At the LAK level, La2YAlO6 (P4/mmm) (remark: doubtful: it includes the strain energy of another functional's geometry) shows a ΔEf of -3.43 eV/atom.

According to GGA-PBEsol, Ni4MnCu3 (I4/mmm) (remark: doubtful: it includes the strain energy of another functional's geometry) has a ΔEf of 0.03 eV/atom.

At the AM05 level, Mo1 Nb1 O8 Ti1 W1 (Pm) shows a ΔEf of -2.33 eV/atom.

According to GGA-PBE, MoCu2Al (F-43m) has a ΔEf of 0.17 eV/atom.

According to r2SCAN+rVV10, S1 Se7 W4 (Pm) (remark: doubtful: it includes the strain energy of another functional's geometry) has a ΔEf of -0.64 eV/atom.

At the SevenNet-0 (machine-learned potential) level, Cr1 N2 Zr1 (P-6m2) (remark: not the ground state) shows a ΔEf of -0.91 eV/atom.

At the MS2 level, RuAl (P213) shows a ΔEf of -0.46 eV/atom. Experimentally, RuAl (Pm-3m) has a formation enthalpy of -109 kJ/mol (calorimetry).

According to r2SCAN+rVV10, N5 Nb2 Ta1 V2 (R3m) (remark: doubtful: it includes the strain energy of another functional's geometry) has a ΔEf of -1.11 eV/atom.

According to PET-OMat-S (machine-learned potential), RbCuGaN2 (P-4m2) has a ΔEf of 0.23 eV/atom.

At the GGA-PBEsol level, Li1 Pt2 Ti1 (Fm-3m) shows a ΔEf of -0.80 eV/atom.

According to GGA-PBE, Ag1 Cs1 H4 O5 S1 (Cm) has a ΔEf of -1.11 eV/atom.

At the PET-OMat-S (machine-learned potential) level, C1 Na2 Se1 Zn2 (P4mm) shows a ΔEf of -0.03 eV/atom.

According to DFT-LDA, As4 Ga1 In3 (P-43m) has a ΔEf of -0.23 eV/atom.

According to r2SCAN meta-GGA, GeHfO3 (Pm-3m) has a ΔEf of -2.22 eV/atom.

At the rSCAN level, C4 Hf1 Mg1 Os2 (P4mm) (remark: doubtful: it includes the strain energy of another functional's geometry) shows a ΔEf of 0.33 eV/atom.

At the PET-OMat-S (machine-learned potential) level, C3 Ge1 Sn1 Ti3 (P3m1) (remark: doubtful: it includes the strain energy of another functional's geometry) shows a ΔEf of -0.05 eV/atom.

At the GGA-PBE level, Cl4 Mn1 Ni1 (Cmmm) shows a ΔEf of -0.85 eV/atom.

At the GGA-PBE level, In1 Sc1 Se3 (P63/mmc) shows a ΔEf of -0.97 eV/atom.

At the GGA-PBEsol level, Au2 Bi3 Ga2 Sb1 (Pm) shows a ΔEf of 0.00 eV/atom.

At the PBE+U level, Ni2 O7 Pr2 Sr1 (Cmcm) shows a ΔEf of -2.54 eV/atom.

At the DFT-LDA level, MnPS3 (C2/m) (remark: doubtful: it includes the strain energy of another functional's geometry) shows a ΔEf of -0.38 eV/atom.

According to r2SCAN meta-GGA, Ge2 Mg1 O6 Zn1 (R3) has a ΔEf of -2.05 eV/atom.

According to rev-vdW-DF2, Si4C3Ge (R3m) has a ΔEf of 0.03 eV/atom.

According to r2SCAN meta-GGA, Cl1 F6 Pb1 Rb2 (Fm-3m) has a ΔEf of -2.11 eV/atom.

According to PBE+D3(BJ), Nb1 Pt2 Se6 (C2/m) has a ΔEf of -0.40 eV/atom.

At the GGA-PBE level, La1 O8 Si2 Ta1 (I-4m2) shows a ΔEf of -2.77 eV/atom.

According to SevenNet-0+D3(BJ) (machine-learned potential), Ge1 Hf1 Mg2 O6 (R3) has a ΔEf of -2.75 eV/atom.

At the GGA-PBE level, Fe1 Si2 Tm2 (C2/m) shows a ΔEf of -0.73 eV/atom.

According to PET-OMat-S (machine-learned potential), α-GeSe (remark: doubtful: it includes the strain energy of another functional's geometry) has a ΔEf of -0.22 eV/atom. In experiments on it, the formation enthalpy is -50.3 kJ/mol (298.15 K).

According to WC, Ca2SnPbO6 (Fm-3m) (remark: doubtful: it includes the strain energy of another functional's geometry) has a ΔEf of -1.84 eV/atom.

At the WC level, As1 In1 O4 (P3121) (remark: doubtful: it includes the strain energy of another functional's geometry) shows a ΔEf of -1.30 eV/atom. As measured, As1 In1 O4 (phase not stated) has a formation enthalpy of -233.8 kcal/mol (298 K).

According to PBE+D3(BJ), Ga4 S1 Se3 (Pm) has a ΔEf of -0.60 eV/atom.